DFT results

compound, space group, case, method, remark, result, experiment
tetragonal Zr2Ge2SO, P4mm, -, hybrid DFT (HSE06), -, computed band gap 0.00 eV, -
ScGaO3, R32, -, MACE-MPA-0 (machine-learned potential), -, arithmetic mean of the Voigt and Reuss shear moduli 76.42 GPa; Hill-averaged Young's modulus 200.5 GPa; single-crystal elastic constant C11 304.9 GPa; single-crystal elastic constant C12 140.8 GPa; single-crystal elastic constant C13 112.0 GPa; single-crystal elastic constant C33 264.7 GPa, -
trigonal ordered MoS1.5Se0.5, P3m1, ε_biax = +3% in the (0001) plane, GFN1-xTB (tight binding), doubtful: it relaxed to a cell whose proportions differ from the given one's by over 8%, cell volume per atom 19.4 Å³/atom, -
3C-silicon carbide, F-43m, ε_biax = +0.5% in the (001) plane, DFT (PBE), -, cell volume per atom 10.6 Å³/atom, unstrained SiC (F-43m): volume 10.35 Å³/atom (diffraction)